Computed values

| Compound | Space group | Case | Theory | Result | observed |
|---|---|---|---|---|---|
| SrI2 | Fm-3m | - | PBEsol | D_calc 4.586 g/cc; average nearest-neighbor distance ⟨dNN⟩ 3.424 Å; lattice constant a 7.908 Å; mean distance d_avg of the 4 nearest atoms from the I site 3.424 Å | SrI2 (Pbca): density = 4549 kg/m³ (298 K) |
| body-centered cubic V | - | - | PBEsol | D_calc 6.535 g/cc; average nearest-neighbor distance ⟨dNN⟩ 2.562 Å; lattice constant a 2.958 Å; mean distance d_avg of the 8 nearest atoms from the V site 2.562 Å | density = 6110 kg/m³ (cubic, 298 K), a = 3.028 Å (cI2) |
| tetragonal HfTa₃C₄ | #123 | - | PBEsol | D_calc 14.24 g/cc; average nearest-neighbor distance ⟨dNN⟩ 2.225 Å; lattice constant a 3.165 Å; lattice parameter c 8.956 Å; mean distance d_avg of the 6 nearest atoms from the Hf site 2.248 Å | - |
| antifluorite Rb2O | Fm-3m | - | PBEsol | D_calc 4.149 g/cc; average nearest-neighbor distance ⟨dNN⟩ 2.896 Å; lattice constant a 6.689 Å; mean distance d_avg of the 4 nearest atoms from the Rb site 2.896 Å | density = 4 g/cm³ (cubic, 298 K), a = 6.74 Å (diffraction) |
| Al3PSb2 | P3m1 | - | PBEsol | D_calc 3.757 g/cc; average nearest-neighbor distance ⟨dNN⟩ 2.516 Å; lattice constant a 4.194 Å; lattice parameter c 10.31 Å; mean distance d_avg of the 4 nearest atoms from the Sb site 2.626 Å | - |
| hexagonal PdCd | #187 | - | PBEsol | D_calc 10.86 g/cc; average nearest-neighbor distance ⟨dNN⟩ 2.787 Å; lattice constant a 2.964 Å; lattice parameter c 4.399 Å; mean distance d_avg of the 12 nearest atoms from the Cd site 2.875 Å | - |
| cubic AuCs | #221 | biaxially strained by +0.8% in the (110) plane | PBEsol | D_calc 7.577 g/cc; average nearest-neighbor distance ⟨dNN⟩ 3.592 Å; minimum first-shell distance around Au 3.592 Å; maximum first-shell bond length around gold 3.623 Å; perpendicular strain ε⊥ along the (110) normal -0.496 % | unstrained AuCs (CsCl type, Pm-3m): density = 7.065 g/cm³ |
| orthorhombic AuK₂P | #63 | - | PBEsol | D_calc 4.653 g/cc; average nearest-neighbor distance ⟨dNN⟩ 2.833 Å; lattice constant a 9.729 Å; b lattice parameter 7.358 Å; lattice parameter c 6.105 Å; mean distance d_avg of the 2 nearest atoms from the Au site 2.390 Å | a = 9.787, b = 7.395, c = 6.168 Å (diffraction, on the paper's own axes) |